First-principles data

| Formula | Symmetry | System | Functional | Remark | Computed band gap Eg [eV] | lab value |
|---|---|---|---|---|---|---|
| ordered Mg0.5Hg0.5GeAs2 | I-4 | -2.4% uniaxial deformation along [001] | HSE06 | - | 0.61 | - |
| Ba1 Mg3 S4 | P6_3/mmc | - | DD-RSH-CAM | - | 3.32 | - |
| Al5 In2 P7 | R3m | - | HSE06 | - | 1.89 | - |
| Mn1 V4 W1 | I-4m2 | - | HSE06 | - | 0.00 | - |
| Al4 Ti5 Y1 | P4/mmm | lattice fixed to that of YSc5Al4 | r2SCAN+D3(BJ)-ATM | - | 0.00 | - |
| In1 Pd9 Sb2 | P-3m1 | - | MS-B86bl | - | 0.00 | - |
| Hg1 S4 Te2 Zn5 | R3 | - | SCAN0 | - | 2.32 | - |
| Ag2 As1 Cu1 Te4 | I-4 | ε_biax = +1% in the (110) plane | HISS | doubtful | 0.57 | - |
| As1 In6 N5 | P31m | - | r2SCAN0 | - | 1.21 | - |
| Ba2 Mg1 Si1 | Amm2 | lattice fixed to that of Ba2AlSi | vdW-DF2 | - | 0.00 | - |
| S4 Sb2 Si1 | R-3m | - | LDA | - | 0.23 | - |
| Ag1 Ga1 O5 S1 | C2/c | lattice fixed to that of AgInSO5 | DD-RSH-CAM | - | 5.13 | - |
| Be1 Pb1 Sn2 Te4 | P2/m | - | HSE06 | - | 0.00 | - |
| Br2 F1 La1 | P6_3/mmc | +1.5% uniaxial deformation along [11-20] | HSE06+D3 | doubtful: the cell may not be fully relaxed | 5.12 | - |
| C4 Si3 Ti1 | Pmm2 | +1% biaxial strain parallel to (001), zero out-of-plane strain | HSE06 | - | 2.22 | - |
| As1 N1 O1 Th2 | P3m1 | ε_biax = +0.5% in the (0001) plane | r2SCAN+D3(BJ)-ATM | - | 1.23 | - |
| SnSeS | P2/m | - | DD-RSH-CAM | - | 1.68 | SnSeS (alloy, P-3m1): band gap 1.59 eV (nanostructure, diffuse reflectance) |
| Zr2SiGeO8 | I-4m2 | +2% biaxial strain in the (110) plane, other dimensions held | HSE06 | - | 6.15 | - |
| Ag1 As1 Sr1 | P6_3/mmc | - | PBE0 | - | 1.00 | - |
| K4 P2 Zn1 | R-3m | - | DD-RSH-CAM | - | 2.24 | - |
| Mo1 Nb1 Se1 Te3 | P3m1 | ε_biax = +1.5% in the (0001) plane | HSE06 | - | 0.00 | - |
| Ba1 Cu1 Ga1 Ge2 | I-4m2 | lattice fixed to that of BaAgGaGe2 | HSE06 | - | 0.00 | - |
| H1 Lu1 O1 Se1 | P2_1/m | - | HSE06 | - | 3.15 | - |
| Ca6 Ge1 O8 | Fm-3m | - | DD-r2SCANH | - | 5.77 | - |